## monoclinic Ca2ZrBiO6 (space group P2_1/c, no. 14)
SevenNet-l3i5 (machine-learned potential) results
volume: 14.1 Å^3/atom

## monoclinic Pt3SiGe4 (space group Pm, no. 6)
GGA-PBEsol results
volume: 17.6 Å^3/atom

## orthorhombic TaNb (space group Pmm2, no. 25)
r²SCAN results
volume: 18.0 Å^3/atom

## hexagonal MoS2 (space group P-6m2, no. 187), +1.5% (0001) biaxial strain
PET-OMat-S+D3(BJ) (machine-learned potential) results
volume: 18.3 Å^3/atom
lab value: unstrained MoS2 (R3m): volume 17.68 Å³/atom (diffraction)

## LaAsO4 (space group I41/amd), -3% biaxial strain in the (001) plane
GGA-PBEsol results
volume: 14.4 Å^3/atom

## triclinic C6H5FN2 (space group P-1, no. 2), at p = 6 GPa
rVV10 results
volume: 8.0 Å^3/atom

## orthorhombic Sc2Al6AsP3 (space group Amm2, no. 38)
PET-OMAD-S (machine-learned potential) results
remark: doubtful: it relaxed to a cell whose proportions differ from the given one's by over 8%
volume: 16.8 Å^3/atom

## orthorhombic Pt4NiAl2Ge3 (space group Amm2, no. 38)
GGA-PBEsol results
volume: 14.5 Å^3/atom

## tetragonal CuGaTe2 (space group I4/mcm, no. 140)
r²SCAN results
volume: 24.8 Å^3/atom

## Ti2Ru4Ni2Al3Si (space group I4mm), -3% biaxial strain in the (001) plane
PET-OMat-S (machine-learned potential) results
volume: 12.9 Å^3/atom

## tetragonal Ca2SnPbAsP (space group P4mm, no. 99), +2% (001) biaxial strain
PET-OMat-S (machine-learned potential) results
volume: 28.9 Å^3/atom

## MgTaCoAu (space group P4mm)
GGA-PBEsol results
volume: 15.5 Å^3/atom

## rhombohedral HfZr7C4P (space group R3m, no. 160)
r²SCAN results
volume: 17.2 Å^3/atom

## monoclinic Ca2Cd3Cu2 (space group C2/m, no. 12), -1.6% (001) biaxial strain
r²SCAN results
volume: 21.4 Å^3/atom

## orthorhombic Mg2Hf2SbAs (space group Cmcm, no. 63), -0.5% (001) biaxial strain
r2SCAN+D3(BJ)-ATM results
volume: 21.1 Å^3/atom

## tetragonal Ni4Cu3 (space group I4/mmm, no. 139), -1.5% (001) biaxial strain
GGA-PBEsol results
volume: 10.6 Å^3/atom

## cubic ZnLi7 (space group Fm-3m, no. 225)
BEEF-vdW results
volume: 17.7 Å^3/atom

## IrRuZnGa (space group F-43m), +1% biaxial strain in the (110) plane
r²SCAN results
volume: 13.7 Å^3/atom

## orthorhombic InTaO4 (space group Pnc2, no. 30)
r²SCAN results
volume: 12.2 Å^3/atom
lab value: InTaO4 (P2/c): volume 11.98 Å³/atom (diffraction)

## TaFe3 (space group Fm-3m)
PET-OMat-S (machine-learned potential) results
volume: 12.9 Å^3/atom

## NaLiBeGeSe4 (space group I-4), +0.5% uniaxial strain along [001]
PET-MAD-S 1.6 (machine-learned potential) results
volume: 23.2 Å^3/atom

## Fe2CoNiGe8 (space group Immm), -1.6% biaxial strain in the (010) plane
GGA-PBEsol results
volume: 16.0 Å^3/atom

## trigonal Sn2Ta2SSe7 (space group P3m1, no. 156), +1.6% (0001) biaxial strain
r2SCAN+D3(BJ) results
volume: 24.4 Å^3/atom

## IrNi2Si6 (space group I4/mmm)
GGA-PBEsol results
volume: 13.7 Å^3/atom